BiCl3 [P63/m] | optB86b-vdW | formation energy: -1.2 eV per atom; vs measured: BiCl3 (phase not stated): formation enthalpy -379.1 kJ/mol (298 K)
scheelite-type hafnium germanate | r2SCAN | static dielectric constant: 16
orthorhombic ScTcB2 [Pnma, orthorhombic] | PBEsol, at 300 K with vibrations | volume at 300 K with vibrations by PBEsol: 11.31 Å³ per atom
rhombohedral Tl3SbS3 [R3m, rhombohedral] | r²SCAN+rVV10 | energy above competing phases: -8 meV/atom
trigonal Y2O2Se (yttrium oxyselenide) [P-3m1, trigonal] | HSE06+D3 | volume: 17 Å³ per atom
trigonal Pt3Sn2Se6 [P3m1, trigonal] | HSE06 | calculated least direct gap: 0.97 eV | density: 7.90 g/cm³ | energy above competing phases: 24 meV/atom
hexagonal Ca3SbN [P63/mmc, hexagonal] | a learned potential, on a structure that the potential relaxed and DFT didn't | volume by a learned potential, on a structure that it relaxed and DFT didn't: 23.20 Å³ per atom | formation energy by a learned potential, on a structure that it relaxed and DFT didn't: -1.180 eV per atom | energy above rivals by a learned potential, on a structure that it relaxed and DFT didn't: 38 meV per atom; vs measured: Ca3SbN (Pm-3m): volume 22.87 Å³/atom (diffraction)
tetragonal Rb2Te2Br [I4/mmm, tetragonal] | PBEsol | formation energy: -1.0 eV per atom
Rb2PtC2 [P-3m1] | r2SCAN | formation energy: -0.2 eV per atom
Li2SeCl6 [P1] | r²SCAN+rVV10 | formation energy: -1.2 eV per atom
rhombohedral In7GeIrO7 [R3m, rhombohedral] | r2SCAN | density: 7.49 g/cm³ | energy above competing phases: 42 meV/atom | cohesive energy: 4.37 eV/atom
GeB4O7 [P21212] | r²SCAN+rVV10 | magnetic moment: 0.0 μB per atom
rhombohedral Li4CeSi2 [R-3m, rhombohedral] | r²SCAN+rVV10 | density: 2.94 g/cm³ | energy above competing phases: 30 meV/atom | cohesive energy: 3.29 eV/atom
monoclinic Li3BiZn2O6 [C2/m, monoclinic] | HSE06 | calculated band gap: 3.3 eV
cubic YBiXe2F6 [Fm-3m, cubic] | r2SCAN | electronic permittivity: 2.94 | lowest optical vibration at Γ: 48 cm⁻¹ | highest vibration at Γ, with the longitudinal shift: 471 cm⁻¹
delafossite CuGaO2 [R-3m], temperature: 300 | PBEsol | lattice thermal conductivity in its best direction at 300 K by the Boltzmann equation in PBEsol: 39.44 W/(m K) | lattice thermal conductivity in its worst direction at 300 K by the Boltzmann equation in PBEsol: 20.42 W/(m K) | ratio of the best direction's lattice thermal conductivity to the worst's at 300 K by the Boltzmann equation in PBEsol: 1.93 | mean lattice thermal conductivity with one isotope of each element at 300 K by the Boltzmann equation in PBEsol: 27.22 W/(m K) | mean width of the phonons, as a share of their frequency, at 300 K by the Boltzmann equation in PBEsol: 1.8 % | free path beyond which half of the heat is carried at 300 K by the Boltzmann equation in PBEsol: 107.1 nm
trigonal Mg4HgO5 [P3m1, trigonal] | HSE06 | calculated least direct gap: 3.09 eV
tetragonal Na2BaUOS4 [P4/m, tetragonal] | r²SCAN, of the electrons alone, at long wavelengths | refractive index: 2.482 | birefringence: 0.382
cubic perovskite MgCoH3 | r2SCAN | largest atomic moment: 1.14 μB | magnetisation: 0.00 T | lead of parallel spins over the best other order: -208 meV per magnetic atom
orthorhombic NaTa2Se4 [Imm2, orthorhombic] | r2SCAN | volume: 23 Å³ per atom
monoclinic OsAsP [P2/m, monoclinic] | r2SCAN | density: 10.29 g/cm³ | energy above competing phases: 43 meV/atom | cohesive energy: 5.19 eV/atom
hexagonal Ti4PbC2Bi [P-6m2, hexagonal] | linear response in PBEsol | electron-phonon coupling λ: 0.34
trigonal In2AlF9 [P321, trigonal] | r2SCAN | formation energy: -3.1 eV per atom
Pt2SnSb [P-6m2] | r2SCAN | phonon-limited resistivity at 300 K along the best direction: 12.34 μΩ cm